DFT (PBEsol) gives NaYS2 (sodium yttrium sulfide) in R-3m, no. 166 (at 1 GPa) (remark: without LO-TO splitting) an ω_max(Γ) of 277 cm⁻¹. As measured, NaYS2 (R-3m) at ambient pressure has a highest zone-centre phonon of 279 cm⁻¹ (powder, Raman).
DFT (PBEsol) gives INSr2 in R-3m, no. 166 (remark: without LO-TO splitting) an ω_max(Γ) of 351 cm⁻¹.
PET-OMAD-S (machine-learned potential) gives KSnAs (potassium tin arsenide) in P6_3mc, no. 186 (remark: without LO-TO splitting) an ω_max(Γ) of 209 cm⁻¹.
DFT (PBEsol) predicts that alpha-cristobalite SiO2 in P41212 (remark: without LO-TO splitting) has an ω_max(Γ) of 1185 cm⁻¹. In experiments on it, the highest zone-centre phonon is 1196 cm⁻¹ (powder, infrared spectroscopy).
DFT (PBEsol) gives the Ta-W-Mo compound TaWMo2 in Cmm2, no. 35 (remark: without LO-TO splitting) an ω_max(Γ) of 251 cm⁻¹.
vdW-DF2 predicts that the Li-Ga compound LiGa in Fd-3m, no. 227 (remark: without LO-TO splitting) has an ω_max(Γ) of 292 cm⁻¹.
PET-OMAD-S (machine-learned potential) gives C15 Au2Na (remark: without LO-TO splitting) an ω_max(Γ) of 205 cm⁻¹.
DFT (PBEsol) gives tetragonal PtS (biaxial ε∥ = -4.5%, (001) plane) (remark: without LO-TO splitting) an ω_max(Γ) of 481 cm⁻¹.
PET-OMat-S (machine-learned potential) gives InCu2Sb (indium copper antimonide) in P-6m2, no. 187 (remark: without LO-TO splitting) an ω_max(Γ) of 222 cm⁻¹.
DFT (r2SCAN) predicts that InB3N4 in P-43m (remark: without LO-TO splitting) has an ω_max(Γ) of 1016 cm⁻¹.
SevenNet-0 (machine-learned potential) predicts that HfVB2 (hafnium vanadium boride) in P4/mmm, no. 123 (remark: without LO-TO splitting) has an ω_max(Γ) of 544 cm⁻¹.
PET-OMAD-S (machine-learned potential) predicts that the Ti-W-Ir-Cu compound TiWIrCu in P4mm, no. 99 (remark: without LO-TO splitting) has an ω_max(Γ) of 278 cm⁻¹.
PET-OMAD-S (machine-learned potential) predicts that Na2O (sodium oxide) in Fm-3m, no. 225 (at 2.5 GPa) (remark: without LO-TO splitting) has an ω_max(Γ) of 302 cm⁻¹.
DFT (PBEsol) gives TaHfC2 in P-3m1 (remark: without LO-TO splitting) an ω_max(Γ) of 644 cm⁻¹.
DFT (PBEsol) predicts that Al2BP3 in P3m1, no. 156 (biaxial ε∥ = -1.6%, (0001) plane) (remark: without LO-TO splitting) has an ω_max(Γ) of 706 cm⁻¹.
DFT (PBEsol) predicts that F2HNa in R-3m, no. 166 (at 4 GPa) (remark: without LO-TO splitting) has an ω_max(Γ) of 1842 cm⁻¹. As measured, F2HNa (R-3m) at ambient pressure has a highest zone-centre phonon of 1500 cm⁻¹ (A2u, HF2 asymmetric stretch, broad band, vibrational and neutron spectroscopy).